r2SCAN run on ordered Cs0.25Li0.75Cl in I-4m2, No. 119 (remark: without LO-TO splitting) finished: highest phonon wavenumber at q = 0 (without LO–TO splitting) = 405 1/cm
PBEsol run on BaLa2ZnO5 (barium lanthanum zinc oxide) in I4/mcm, No. 140 finished: atomic volume = 14.9 Å³/atom [expt.: volume 15.38 Å³/atom (diffraction)]
r2SCAN+rVV10 run on AgNbS2 (silver niobium sulfide) in P63/mmc, No. 194 finished: atomic volume = 18.9 Å³/atom
r2SCAN run on Li2GeSiO5 in Cm, No. 8 finished: mass per unit volume = 2.58 g/cc, decomposition energy (negative if stable) = 102 meV/atom, cohesive energy = 5.21 eV per atom